DFT results

hexagonal SrPtAs [P6̄m2]
functional: HSEsol
theoretical band gap: 0.0 eV
expt.: SrPtAs (P63/mmc): band gap 0 eV (a metal, no gap)

hexagonal Ca₂VIr₃ [P6₃/mmc]
functional: HSE
theoretical band gap: 0.0 eV

Mg2Zn2Se3Te [Cm], (010) surface, 4.2 Å film
functional: r²SCAN
theoretical band gap: 3.2 eV

trigonal BeZn₂SeTe₂ [P3m1], (112̄0)-oriented surface, 6.1 Å slab
functional: HISS
theoretical band gap: 2.8 eV

tetragonal CaNi₄Sn₆ [I4̄2m], (001)-oriented surface, 9.4 Å slab
functional: SOGGA
theoretical band gap: 0.0 eV

monoclinic Au₅Sn₂Sb₂ [C2/m], (010)-oriented surface, 6.7 Å slab
functional: GGA-PBEsol
theoretical band gap: 0.0 eV

CdAlInO4 [Imma]
functional: HSE
theoretical band gap: 3.1 eV

tetragonal LaRh₂P₂ [I4/mmm], (100)-oriented surface, 8.3 Å slab
functional: HSE
theoretical band gap: 0.0 eV

monoclinic CsKLi₂Cd₂O₄ [Cm]
functional: r²SCAN
theoretical band gap: 1.8 eV

triclinic Y₂Pd₃Pt₃Si [P1]
functional: optB86b-vdW
theoretical band gap: 0.0 eV

tetragonal LaNi₄Si₂ [I4/mcm]
functional: HSE
theoretical band gap: 0.0 eV

Sr3Bi2O [Cmcm], (110) surface, 11.3 Å film
functional: HSE
theoretical band gap: 0.0 eV

trigonal Ca₃SeTe₂ [P3̄m1]
functional: evGW0@PBEsol
theoretical band gap: 2.9 eV

tetragonal RbLiCl₂ [P4/nmm], (100)-oriented surface, 9.4 Å slab
functional: HSE
theoretical band gap: 6.1 eV

orthorhombic Ta₃Mo₂Rh [Cmmm], (010)-oriented surface, 6.7 Å slab
functional: HSE
theoretical band gap: 0.0 eV

rock salt tantalum(IV) carbide, (001)-oriented surface, 8.9 Å slab
functional: r²SCAN+rVV10
theoretical band gap: 0.0 eV

Hf2PtSe4Te2 [Cm]
functional: rVV10
theoretical band gap: 0.2 eV

orthorhombic ScTa₂Ru [Immm], (010)-oriented surface, 6.7 Å slab
functional: HSE
theoretical band gap: 0.0 eV

triclinic LiC₂HO₂ [P1̄]
functional: GGA-PBEsol
theoretical band gap: 3.1 eV

hafnium diboride, (101̄1) surface slab, thickness of about 15 Å, with substitution of the outermost Hf by Zr
functional: HSE12s
theoretical band gap: 0.0 eV

tetragonal In₂GeTe [I4̄2d], (110)-oriented surface, 9.0 Å slab
functional: r²SCAN+D3(BJ)-ATM+SOC
theoretical band gap: 1.0 eV

rhombohedral Sr₇CaRu₄Ga₄ [R3m]
functional: HSE03
theoretical band gap: 0.0 eV

hexagonal AuGa [P6₃/mmc], (101̄0)-oriented surface, 10.0 Å slab
functional: HSE
theoretical band gap: 0.0 eV
expt.: bulk AuGa (B31, Pnma): band gap 0 eV (a metal, no gap)

Zr2Ta2Rh [I4/mmm]
functional: r²SCAN
theoretical band gap: 0.0 eV

trigonal SrIrRhO₆ [P312]
functional: PBEsol+SOC
theoretical band gap: 0.0 eV

cubic CoGaGe [F4̄3m], (110)-oriented surface, 7.9 Å slab
functional: r²SCAN
theoretical band gap: 0.0 eV

monoclinic TaPd₃ [P2₁/m], (100)-oriented surface, 9.5 Å slab
functional: HISS
theoretical band gap: 0.0 eV

monoclinic Sr₃Ir₂Ga₄ [C2/m], (010)-oriented surface, 8.9 Å slab
functional: GGA-PBEsol
theoretical band gap: 0.0 eV

tetragonal Ti₂SiAsTe₂ [P4̄m2], two-dimensional crystal, 1L
functional: LDA
theoretical band gap: 0.0 eV

tetragonal K₂MgSnTe₄ [I4̄2m], (100)-oriented surface, 8.6 Å slab
functional: HSE
theoretical band gap: 2.3 eV

orthorhombic PtAuB₂ [F222]
functional: MVS
theoretical band gap: 0.0 eV

Y2CuAl3 [Cm], (010) surface, 4.4 Å film
functional: HSE
theoretical band gap: 0.0 eV